* MnFe2 [C2/m]: PET-OMat-S (machine-learned potential) mean atomic volume 11 Å³ per atom
* TaWTe4 [P-6m2]: LDA DOS near E_F (about ±0.2 eV) 0.547 states/eV per atom
* ordered Cd0.5Mg0.5Te [P3m1]: PBEsol calculated minimum direct band gap 1.285 eV
* TiVC2 [P4/mmm]: PBE mean atomic volume 10 Å³ per atom
* beta-cesium chloride: r2SCAN+D4 ε_s 5 [expt.: CsCl (phase not stated): static permittivity 7.2 (single crystal, low frequency)]
* Zr2Nb3C2N3 [R3m]: r2SCAN cell parameter a 3.201 Å, unit cell dimension c 38.99 Å, crystallographic density D_x 7.592 g/cm³, nearest-neighbor distance averaged over all atoms 2.235 Å, shortest N–neighbor distance in the first coordination shell 2.240 Å, maximum distance from N to its first-shell neighbors 2.319 Å
* PrMn3NiC [P6/mmm]: PBE cell parameter a 5.216 Å, unit cell dimension c 6.916 Å
* MgMnBi [F-43m]: PET-OMat-S (machine-learned potential) G_Hill 8.65 GPa, VRH Young's modulus 24.25 GPa, elastic stiffness constant C11 47.31 GPa, elastic stiffness constant C12 38.16 GPa, elastic stiffness constant C44 13.24 GPa, Poisson's ratio from the Hill-averaged bulk and shear moduli 0.402
* Pb3SnO [Pm-3m]: optB86b-vdW (remark: doubtful) DOS near E_F (about ±0.2 eV) 0.212 states/eV per atom
* SnBiSbTe4, 2D slab, in-plane ε_xx = ε_yy = -1%: MACE-MPA-0 (machine-learned potential) strain energy per atom 1.162 meV/atom, mean normal membrane stress (tension positive) -0.783 N/m
* In6PAs5 [P3m1], (0001) in-plane biaxial strain of +2.4%: r2SCAN cell parameter a 4.399 Å, unit cell dimension c 20.75 Å, crystallographic density D_x 5.227 g/cm³, nearest-neighbor distance averaged over all atoms 2.635 Å, shortest P–neighbor distance in the first coordination shell 2.567 Å, maximum distance from P to its first-shell neighbors 2.647 Å
* PdNiSi2 [Pmc2_1], -1.6% uniaxial strain parallel to [100]: PBEsol maximum distance from Si to its first-shell neighbors 2.688 Å, average transverse strain 0.646 %
* MoReS4 [P-6m2]: rev-vdW-DF2 DOS near E_F (about ±0.2 eV) 0.550 states/eV per atom
* palladium [Fm-3m]: GFN1-xTB (tight binding) mean atomic volume 16 Å³ per atom [expt.: volume 14.75 Å³/atom (diffraction)]
* Cu3CSe [Pmmm]: SevenNet-l3i5 (machine-learned potential) (remark: without LO-TO splitting) highest-frequency Γ mode without LO–TO splitting 634 cm-1
* ordered Hf0.75Zr0.25O2 [Pmm2]: PBE calculated electronic band gap 4.4 eV
* ordered Sn0.5Ge0.5 [P6_3/mmc]: SevenNet-0 (machine-learned potential) mean atomic volume 25 Å³ per atom
* VWNbO6 [Cm]: PET-OMat-S (machine-learned potential) (remark: doubtful: it relaxed to a cell whose proportions differ from the given one's by over 8%) lowest Γ-point phonon frequency excluding acoustic modes (imaginary reported as negative) -111.3 cm-1
* Sb2AsPO10 [C2], -0.75% uniaxial strain parallel to [001]: PBE mean atomic volume 13 Å³ per atom
* Mo2Co2NiSi4 [P3m1]: PBEsol cell parameter a 3.746 Å, unit cell dimension c 9.959 Å, crystallographic density D_x 6.596 g/cm³, nearest-neighbor distance averaged over all atoms 2.314 Å
* W2MoSi6 [C222], (010) in-plane biaxial strain of -1.2%: PET-OMat-S (machine-learned potential) (remark: without LO-TO splitting) highest-frequency Γ mode without LO–TO splitting 433 cm-1
* ordered Mg0.5Zn0.5O [P3m1], (0001) in-plane biaxial strain of +0.8%: HSE06@PBE calculated minimum direct band gap 3.450 eV [expt.: Mg0.5Zn0.5O (alloy, P63mc): band gap 4.5 eV (film)]
* Zr3Cl4F2, sheet, +0.75% uniaxial strain in its plane, at right angles to a shortest lattice vector: PW91 conduction band minimum below the vacuum level 2.9 eV
* InGaNAs [P3m1]: PBE+D3 lowest Γ-point phonon frequency excluding acoustic modes (imaginary reported as negative) 54.08 cm-1
* Ba6SnPbO2 [Fm-3m]: SevenNet-0 (machine-learned potential) lowest Γ-point phonon frequency excluding acoustic modes (imaginary reported as negative) 14.63 cm-1
* TiMo3N4 [P2/m]: PBEsol mean atomic volume 10 Å³ per atom
* ordered Zr0.25Ti0.75Si [Pm], -2.4% uniaxial strain parallel to [100]: PBEsol cell parameter a 4.934 Å, lattice constant b 3.674 Å, unit cell dimension c 6.646 Å, crystallographic density D_x 4.785 g/cm³, nearest-neighbor distance averaged over all atoms 2.482 Å, shortest Ti–neighbor distance in the first coordination shell 2.529 Å
* CoV2S2Se2 [Cm], (001) in-plane biaxial strain of +0.5%: LDA mean atomic volume 15 Å³ per atom
* ordered Sn0.25Ge0.75Te [Cm], (001) in-plane biaxial strain of -1%: r2SCAN cell parameter a 7.758 Å, lattice constant b 4.216 Å, unit cell dimension c 14.49 Å, crystallographic density D_x 6.083 g/cm³, nearest-neighbor distance averaged over all atoms 2.843 Å, shortest Ge–neighbor distance in the first coordination shell 2.815 Å
* β-FeB4O7: PBE+U mean atomic volume 8 Å³ per atom
* hieratite (potassium hexafluorosilicate): PBEsol lowest Γ-point phonon frequency excluding acoustic modes (imaginary reported as negative) 44.13 cm-1, mean clamped-ion dielectric constant 1.918, n_avg (long-wavelength limit, mean over directions) 1.385, signed birefringence (n_ε − n_ω) 0.000 [expt.: refractive index 1.339 (single crystal, at 589 nm, 298 K)]
* HfSnSe4 [P4/mmm], under 2 GPa pressure: PBE DOS near E_F (about ±0.2 eV) 0.576 states/eV per atom